{"formula": "Sr2FeAuO6", "sg": "C2/m", "xc": "r²SCAN+U and HSE06", "high-frequency dielectric constant ε∞": 7.67, "ε0 − ε∞": 17.0, "refractive index n": 2.77, "linear birefringence": 0.043, "reflectivity below the band gap": 0.220, "electronic polarisability [Å³ per formula unit]": 20.3}
{"formula": "CaCu5-type Cu5La", "xc": "DFT (r2SCAN)", "room-temperature resistivity [μΩ·cm]": 23.0}
{"formula": "MgCs2H4", "sg": "I4/mmm, no. 139", "case": "temperature: 300 K", "xc": "DFT (r2SCAN)", "intragrain lattice thermal conductivity along a for a grain size of 100 nm [W/m·K]": 4.2, "κL along b in a single 100 nm grain [W/m·K]": 4.2, "κL along c in a single 100 nm grain [W/m·K]": 1.2}
{"formula": "β-rubidium carbonate", "sg": "Pnma, no. 62", "xc": "hybrid DFT (HSE06)", "high-frequency dielectric constant ε∞": 2.25, "refractive index n": 1.50, "linear birefringence": 0.098, "reflectivity below the band gap": 0.040, "electronic polarisability [Å³ per formula unit]": 7.81}
{"formula": "β-Y2NCl3", "xc": "DFT (r2SCAN)", "highest longitudinal-optic (LO) polar mode frequency [cm⁻¹]": 608}
{"formula": "LAO", "sg": "Imma, no. 74", "xc": "DFT (r2SCAN)", "highest longitudinal-optic (LO) polar mode frequency [cm⁻¹]": 730}
{"formula": "AgCsPSe3", "sg": "P2_1/c, no. 14", "xc": "r²SCAN+rVV10", "1D u_rms(Cs) at 0 K [Å]": 0.053, "1D u_rms(Ag) at 0 K [Å]": 0.054, "1D u_rms(P) at 0 K [Å]": 0.049, "1D u_rms(Se) at 0 K [Å]": 0.051}
{"formula": "SnAg2CaSe4", "sg": "I222, no. 23", "xc": "r²SCAN+rVV10 and r²SCAN", "frequency of the strongest IR mode [cm⁻¹]": 178, "intensity of the strongest IR band [km/mol]": 411, "combined IR intensity of all vibrational modes [km/mol]": 1408, "highest longitudinal-optic (LO) polar mode frequency [cm⁻¹]": 253}
{"formula": "MgSrGe", "sg": "Pnma, no. 62", "xc": "HSE06 + SOC", "300 K intrinsic carrier concentration [cm^-3]": 1e+16, "600 K intrinsic carrier concentration [cm^-3]": 1.2e+18, "900 K intrinsic carrier concentration [cm^-3]": 9.1e+18}
{"formula": "CuLi2Sb", "sg": "F-43m, no. 216", "xc": "DFT (r2SCAN)", "remark": "signs depend on the cell's orientation", "ionic contribution to the Pockels coefficient r41 [pm/V]": -1.00}
{"formula": "GaLi3SiO5", "sg": "Pna2_1, no. 33", "case": "temperature: 600 K", "xc": "DFT (r2SCAN)", "upper cut-off frequency enclosing 50% of the integrated spectral thermal conductivity κ(ω) for 100 nm grains [cm⁻¹]": 85, "upper cut-off frequency enclosing 90% of the integrated spectral thermal conductivity κ(ω) for 100 nm grains [cm⁻¹]": 219}
{"formula": "ThOS", "sg": "P4/nmm", "xc": "HSE06 + SOC", "a-axis electrical conductivity per relaxation time σ/τ of the undoped material at 900 K [×10¹⁸ per Ω m s]": 3.9e-05, "σc/τ (undoped, 900 K) [×10¹⁸ per Ω m s]": 2e-05}
{"formula": "Sr5SnS6", "sg": "C2/m", "xc": "r²SCAN and r²SCAN+rVV10", "high-frequency dielectric constant ε∞": 5.17, "ε0 − ε∞": 17.8, "refractive index n": 2.27, "linear birefringence": 0.004, "reflectivity below the band gap": 0.151, "electronic polarisability [Å³ per formula unit]": 44.8}
{"formula": "Co2La2O3Se2", "sg": "I4/mmm, no. 139", "xc": "DFT (r2SCAN)", "volume per atom [A^3/atom]": 17.0, "experimental value": "volume = 16.84 Å³/atom (300 K, diffraction)"}
{"formula": "In2IrBa", "sg": "Cmcm, no. 63", "xc": "DFT (r2SCAN)", "(1/ρ)(dρ/dT) at 300 K [% per K]": 0.34, "ρ(77 K) [μΩ·cm]": 7.7, "ρ_wire (8 nm, 300 K, best of three axes) [μΩ·cm]": 41, "300 K current-weighted mean free path of conduction electrons [nm]": 6.5, "Drude scattering time τ at 300 K [fs]": 10, "electronic thermal conductivity from the Wiedemann–Franz law at 300 K [W/m·K]": 20}
{"formula": "HgTl2SiSe4", "sg": "I-42m, no. 121", "case": "electron transport", "xc": "HSE06 + SOC", "peak relaxation-time-normalized power factor at 300 K [×10¹⁰ W/(m K² s)]": 4.5, "peak relaxation-time-normalized power factor at 600 K [×10¹⁰ W/(m K² s)]": 15, "peak relaxation-time-normalized power factor at 900 K [×10¹⁰ W/(m K² s)]": 26}
{"formula": "WTa3", "sg": "Immm, no. 71", "xc": "PBEsol + SOC", "room-temperature resistivity [μΩ·cm]": 12.0}
{"formula": "LiSbS2", "sg": "C2/c", "xc": "DFT (r2SCAN)", "frequency of the strongest IR mode [cm⁻¹]": 56, "intensity of the strongest IR band [km/mol]": 632, "combined IR intensity of all vibrational modes [km/mol]": 2808, "highest longitudinal-optic (LO) polar mode frequency [cm⁻¹]": 337}
{"formula": "NiCsI3", "sg": "P6_3/mmc, no. 194", "case": "temperature: 300 K", "xc": "r²SCAN+U+rVV10", "intragrain lattice thermal conductivity along a for a grain size of 100 nm [W/m·K]": 0.32, "κL along b in a single 100 nm grain [W/m·K]": 0.32, "κL along c in a single 100 nm grain [W/m·K]": 1.0}
{"formula": "orthorhombic bismuth tantalate", "xc": "DFT (r2SCAN)", "1D u_rms(Bi) at 0 K [Å]": 0.032, "1D u_rms(Ta) at 0 K [Å]": 0.027, "1D u_rms(O) at 0 K [Å]": 0.059}
{"formula": "CuIrBa2", "sg": "R3m, no. 160", "xc": "DFT (r2SCAN)", "room-temperature resistivity [μΩ·cm]": 22.0}
{"formula": "gallium(III) sulfide", "sg": "I4_1md, no. 109", "xc": "r²SCAN and r²SCAN+rVV10", "remark": "signs depend on the cell's orientation", "bare electronic contribution to r33 [pm/V]": -1.26, "bare electronic contribution to r51 [pm/V]": 0.37, "bare electronic contribution to r13 [pm/V]": 0.36}
{"formula": "arsenopyrite-type rhodium diantimonide", "case": "holes", "xc": "r²SCAN + SOC", "remark": "The undoped crystal's own electrons and holes change the coefficient by 10 μV/K or more up to 10¹⁹ per cm³ at 300 K, up to 10²⁰ at 600 K and up to 10²⁰ at 900 K, and the second set's often at heavier doping and lower temperature too. Those values, of which some even have their sign reversed, hang on the gap, and on giving electrons and holes the same relaxation time. HSE06 gives these bands a gap of 0.14 eV", "S at carrier concentration 1e+18 cm⁻³ and T = 600 K [μV/K]": -2, "S at carrier concentration 1e+19 cm⁻³ and T = 600 K [μV/K]": 32, "S at carrier concentration 1e+20 cm⁻³ and T = 600 K [μV/K]": 167, "S at carrier concentration 1e+21 cm⁻³ and T = 600 K [μV/K]": 84}
{"formula": "Cs2LiScI6", "sg": "P-3m1", "xc": "r²SCAN+rVV10", "distance to the convex hull [meV atom⁻¹]": 0.0, "cohesive energy [eV/atom]": 3.22, "ρ [g/cm³]": 4.52, "ΔEf with SOC [eV/atom]": -1.597}